Calculated properties

Compound & Space group & Case & Method & Remark & net magnetization [μ_B/atom] & observed \\
\hline
Ag$_{2}$CuRu & I$\bar{4}$m2, no. 119 & - & WC & - & 0.40 & - \\
FeRhF$_{6}$ & R$\bar{3}$, no. 148 & - & r2SCAN-L & - & 0.62 & - \\
B2 CoFe & Pm$\bar{3}$m, no. 221 & +1.2% biaxial strain in the (110) plane & HSE & - & 2.50 & unstrained Fe0.5Co0.5 (Pm-3m): saturation moment per atom = 2.42 μB (magnetization) \\
MnFe$_{2}$Ni & I4/mmm, no. 139 & -1% biaxial strain in the (001) plane & r2SCAN-L & - & 1.27 & - \\
Na$_{3}$UO$_{4}$ & I4/mmm, no. 139 & - & TASK & - & 0.12 & - \\
RuTiAl & I4mm, no. 107 & - & HSE12 & - & 0.33 & - \\
CaFeOTe & P21/m & on the lattice of CaFeOSe & PBE0 & - & 0.00 & - \\
Ti$_{3}$MnFe$_{2}$ & P4/mmm, no. 123 & at 4 GPa & MGGAC & - & 0.09 & - \\
Gd$_{3}$GaO & Pm$\bar{3}$m, no. 221 & -2.4% uniaxial strain along [001] & GGA-PBEsol & not the ground state & 4.26 & - \\
1T-vanadium(IV) selenide & - & - & SCAN & - & 0.35 & - \\
NaLaVO$_{4}$ & P4/nmm, no. 129 & -2.25% uniaxial strain along [001] & HSE & not the ground state & 0.14 & - \\
VSeBr & P21/m & at 4 GPa & MN15-L & - & 0.67 & - \\
CoC$_{2}$N$_{2}$SeS & Cm, no. 8 & - & r2SCAN+rVV10 & - & 0.43 & - \\
diruthenium trisilicide & I4/mmm, no. 139 & - & DFT-LDA & - & 0.00 & - \\
Cd$_{2}$MnI$_{5}$Cl & Cm, no. 8 & - & DSH & - & 0.56 & - \\
FeTaF6 & Fm-3m & -1% uniaxial strain along [001] & GGA-PBEsol & - & 0.38 & - \\